Simulation summary

Formula	Symmetry	System	Method	Remark	Result	measured
ordered Sc₀.₅In₀.₅N	P3m1	-	PBE	-	lowest ω_opt(Γ) (< 0 if imaginary) 119.2 1/cm; average high-frequency dielectric constant 6.950; n∞ (orientational average) 2.636	-
CoNiIn	P3m1	(0001) in-plane biaxial strain of +3%, no out-of-plane cell relaxation	LDA	-	calculated E_gap 0.00 eV	-
copper gallium sulfide	P4/mmm	-	r2SCAN+rVV10	-	cell volume per atom 15.5 A^3/atom	CuGaS2 (I-42d): volume = 18.72 Å³/atom (diffraction)
Hf₂CN	C2	biaxial ε∥ = +1.5%, (001) plane	PET-OMAD-S (machine-learned potential)	-	strain energy Es 7.725 meV atom⁻¹; ⟨σ∥⟩ (tension positive) 6.892 GPa	-
YSc	P6̄m2	-	PBEsol	-	lattice parameter a 3.445 angstrom; length of lattice vector c 5.326 angstrom; calculated density 4.060 g/cm^3; nearest-neighbor distance averaged over all atoms 3.324 angstrom; minimum first-shell coordination distance d_min of Y 3.324 angstrom; maximum distance from Y to its first-shell neighbors 3.445 angstrom	-
TiVS₃Se	P3m1	at the lattice parameters of TiMoS₃Se	r2SCAN+rVV10	-	density of electronic states g(E) within roughly 0.2 eV on either side of the Fermi level 0.144 states/eV per atom; spin polarization around the Fermi energy -17.27 %; maximum spin magnetic moment on a single atom 1.058 μ_B	-
ZrNbF₆	I4/mmm	-	PBEsol	doubtful	density of electronic states g(E) within roughly 0.4 eV on either side of the Fermi level 0.787 states/eV per atom	-
InScO3	R32	-	WC	-	electron effective mass 0.34 m_e	-
Pt₃PdSiGe₃	Pm	-	PBE	doubtful: it includes the strain energy of another functional's geometry	ΔHf -0.50 eV/atom	-
Ag₂CoBi	Fm3̄m	-	LDA	-	magnetic moment 0.27 μ_B/atom	-
2H-gold	-	biaxial ε∥ = +0.5%, (112̄0) plane	EAM (force field)	-	cell volume per atom 16.9 A^3/atom	unstrained Au (P63/mmc): volume = 17.77 Å³/atom (diffraction)
ordered Ga₀.₇₅Al₀.₂₅N	P3m1	+2% uniaxial deformation along [0001]	GW (G₀W₀@PBE)	-	calculated E_gap 3.13 eV	Ga0.75Al0.25N (alloy): optical gap = 4.2 eV (film, nanostructure, 10 K, approximate absorption edge, waveguide layer in GaN quantum dot heterostructure, photoluminescence excitation)